TiNbAl6 in Cmmm | PET-OMat-S (machine-learned potential) | formation energy from the elements -0.41 eV/atom
Al3BP3Sb in P3m1 | PET-OMat-S (machine-learned potential) | formation energy from the elements -0.13 eV/atom
Y3AlO6 in Cm | PW91 (remark: doubtful: it includes the strain energy of another functional's geometry) | formation energy from the elements -3.38 eV/atom
In3PAsSb in Imm2 | PBE+D3 | formation energy from the elements -0.19 eV/atom
La2Zn17 in R-3m | PBEsol (remark: doubtful: it includes the strain energy of another functional's geometry) | formation energy from the elements -0.25 eV/atom; vs experiment: formation enthalpy -473 kJ/mol (give or take 0.036, at 298 K, by solution calorimetry in tin)
Nb6CN2 in P-3m1 | MACE-MPA-0 (machine-learned potential) | formation energy from the elements -0.70 eV/atom
Pd4Al3Pb in R3 | SCAN (remark: doubtful: it includes the strain energy of another functional's geometry) | formation energy from the elements -0.75 eV/atom
ThBi in Pm-3m | r2SCAN | formation energy from the elements -0.64 eV/atom
In4N3As in Pmm2 | PET-OMAD-S (machine-learned potential) | formation energy from the elements 0.06 eV/atom
SnSi2Ge3 in I-4m2 | r2SCAN | formation energy from the elements 0.07 eV/atom
TiVSi4 in Amm2 | PBEsol | formation energy from the elements -0.52 eV/atom
Cd4SeTe3 in P3m1 | RPBE | formation energy from the elements -0.50 eV/atom
SrCaTi2O6 in I-42m | SevenNet-0 (machine-learned potential) | formation energy from the elements -3.17 eV/atom
SnHgS2 in P-6m2 | optB88-vdW | formation energy from the elements -0.20 eV/atom
HfZrSi2O8 in I-4 | PBE | formation energy from the elements -3.09 eV/atom
TiWO5 in Pmm2 | LDA (remark: doubtful: it includes the strain energy of another functional's geometry) | formation energy from the elements -2.80 eV/atom
NbWCN in Fdd2 | PBE (remark: doubtful: it includes the strain energy of another functional's geometry) | formation energy from the elements -0.68 eV/atom
In2GaAlSe6 in Cm | PBE | formation energy from the elements -0.55 eV/atom
rubidium tetrafluoroaluminate (RbAlF4) in P4/mmm | r2SCAN | formation energy from the elements -3.68 eV/atom
WAl2B2 in Imm2 | MACE-MPA-0 (machine-learned potential) | formation energy from the elements 0.05 eV/atom
In6Se5S in Cm | r²SCAN+D3(BJ) | formation energy from the elements -0.68 eV/atom
Ag3Au3Sn2 in P-6m2 | MACE-MPA-0 (machine-learned potential) | formation energy from the elements -0.06 eV/atom
rutile niobium dioxide in P42/mnm | PW91 (remark: doubtful: it includes the strain energy of another functional's geometry) | formation energy from the elements -2.61 eV/atom; vs experiment: formation enthalpy -797 kJ/mol, or -2.75 eV/atom (rutile type)
SrAl2TiO6 in P4/mmm | WC (remark: doubtful: it includes the strain energy of another functional's geometry) | formation energy from the elements -2.92 eV/atom
Ta2Pt2SSe7 in Pm | optB88-vdW (remark: doubtful: it includes the strain energy of another functional's geometry) | formation energy from the elements -0.56 eV/atom
Ge4ScBi3Te10 in Pm | WC (remark: doubtful: it includes the strain energy of another functional's geometry) | formation energy from the elements -0.24 eV/atom
TiTaAl6 in Cmmm | r2SCAN | formation energy from the elements -0.41 eV/atom
ZrVSi2 in Pmmm | PBE | formation energy from the elements -0.34 eV/atom
CsNa3Mn2F12 in P-4m2 | PBE+U | formation energy from the elements -2.79 eV/atom
Cd4Cr2O7 in P63/mmc | PBE+U | formation energy from the elements -1.58 eV/atom
bismuth trifluoride (BiF3) in P63/mmc | PBE+D3(BJ) | formation energy from the elements -2.45 eV/atom; vs experiment: BiF3 (phase not stated): formation enthalpy -910.8 kJ/mol (298 K)
TiSnAs2Se2 in Imm2 | optB88-vdW (remark: doubtful: it includes the strain energy of another functional's geometry) | formation energy from the elements -0.40 eV/atom